DFT results

crystal, symmetry, case, experimental value, functional, calculated electronic band gap [eV]
TlYTe₂, R3m, on the lattice of TlBiTe2, -, PBEsol, 0.42
Ni₅AuAg₂, Fmm2, -, -, PBEsol, 0.00
MgCdSSe, P3m1, -, -, TASK, 3.10
InGaAl₂N₄, P4̄2m, at 10 GPa, -, SOGGA11-X, 5.42
MgPd₂Ga, P4/mmm, -, -, HSE06, 0.00
barium metaniobate (BaNb₂O₆), C2/m, "-2.4% uniaxial strain along [001], other dimensions held", "unstrained BaNb2O6 (C2221): band gap 3.84 eV (powder, diffuse reflectance)", HLE17, 3.73
KHI₂, C2/c, -, -, HSE06, 4.68
In₂GaN₃, P3̄m1, -, -, HSE06@PBE, 1.38
ordered AgCl₀.₇₅Br₀.₂₅, I4̄2m, -0.75% uniaxial strain along [001], -, r2SCAN, 1.61
SrAg2SiS3Se, P1, -, -, optPBE-vdW, 0.52
NaAlAsH, P63mc, +1% uniaxial strain along [11-20], -, GW (G0W0 from r2SCAN), 3.12
bismuth antimonide (BiSb), R3m, -, -, LDA, 0.00